Calculated properties

Pb₂ZrSnO₆ (space group P4mm) by MACE-MPA-0 (machine-learned potential) → volume 14.7 Å³ per atom
Cd₂SnGeO₆ (space group R3) by r2SCAN meta-GGA → volume 11.3 Å³ per atom
Pb₅C₄Ge (space group R3m) by DFT-LDA → volume 20.2 Å³ per atom
Fe₃Ni₂ (space group C2/m), [001] axis strained uniaxially by -0.75% by MEAM (force field) → volume 11.6 Å³ per atom
ScPb₂NbO₆ (space group Pmm2) by TPSS → volume 13.9 Å³ per atom
CuAl₃ (space group R3̄m), (112̄0) in-plane biaxial strain of +0.5% by DFT (PBEsol) → volume 15.0 Å³ per atom
α-Ti (space group P6₃/mmc) by DFT (PBEsol) → volume 16.7 Å³ per atom; vs experimental value: volume = 17.66 Å³/atom (diffraction)
Ni3Cu4 (space group I4/mmm) by MACE-MPA-0 (machine-learned potential) → volume 11.5 Å³ per atom
InGaAl2P4 (space group R3m) by GFN1-xTB (tight binding) → volume 22.7 Å³ per atom
InGa₃Se₃S (space group P3m1), [0001] axis strained uniaxially by +1% by r2SCAN+rVV10 → volume 25.2 Å³ per atom
Mg₃Ga₂N₄ (space group C2/c) by DFT (PBE) → volume 11.7 Å³ per atom
2H-CuInO₂ (space group P6₃/mmc), (0001) in-plane biaxial strain of +2.4% by r2SCAN+D3(BJ) → volume 14.0 Å³ per atom; vs experimental value: unstrained CuInO2 (R-3m): volume = 13.60 Å³/atom (diffraction)
Fe₃Pt₃Pd₂Ni₄ (space group Pmm2) by EAM (force field) → volume 12.6 Å³ per atom
K₂Zn₂Cr₂O₇ (space group Pnn2) by PBE+U → volume 17.6 Å³ per atom
Mg2SnSiN4 (space group I-4), +3% biaxial strain in the (001) plane by PET-OMAD-S+D3(BJ) (machine-learned potential) → volume 12.1 Å³ per atom
Sr₂NbSnO₆ (space group P4/mmm) by MACE-MPA-0 (machine-learned potential) → volume 13.8 Å³ per atom